Calculated properties

MACE-MPA-0 (machine-learned potential) run on Ga4N2PAs (Pm, No. 6) finished: mean atomic volume = 16.7 Å3/atom
DFT-LDA run on Mn3InC (Pm-3m, No. 221) finished: mean atomic volume = 11.2 Å3/atom
PET-OMat-S (machine-learned potential) run on paraelectric hexagonal YMnO3 (P63/mmc) finished: mean atomic volume = 12.9 Å3/atom; vs observed: YMnO3 (P63cm): volume 12.41 Å³/atom (293 K, diffraction)
PET-OMAD-S (machine-learned potential) run on iridium finished: mean atomic volume = 14.0 Å3/atom; vs observed: volume 14.15 Å³/atom (diffraction)
DFT (PBEsol) run on Fe2Ni2Co (P4/m), 1 + 1 superlattice finished: mean atomic volume = 10.7 Å3/atom
PET-OMat-S (machine-learned potential) run on Fe2MnCoB4 (Pm, No. 6), superlattice, 1/1 stacking finished: mean atomic volume = 8.0 Å3/atom
DFT (PBE) run on Sr2Pd4As2SbP (P4mm), 1 + 1 superlattice finished: mean atomic volume = 20.7 Å3/atom
PET-OMAD-S (machine-learned potential) run on In2Ga2Sb3P (Cmm2, No. 35), superlattice, 1/1 stacking finished: mean atomic volume = 29.1 Å3/atom
r2SCAN+rVV10 run on AlAg (P4/mmm, No. 123), superlattice, 1/1 stacking finished: mean atomic volume = 16.3 Å3/atom; vs observed: AlAg (R-3m): volume 17.18 Å³/atom (diffraction)
DFT-LDA run on HfVAl2Sb2 (F222, No. 22) finished: mean atomic volume = 18.1 Å3/atom
DFT (PBE) run on PdPtGeSi (P21, No. 4), superlattice, 2/2 stacking finished: mean atomic volume = 16.0 Å3/atom
PBE+D3(BJ) run on MgCdGe2As4 (P2221, No. 17), superlattice, 2/2 stacking finished: mean atomic volume = 25.1 Å3/atom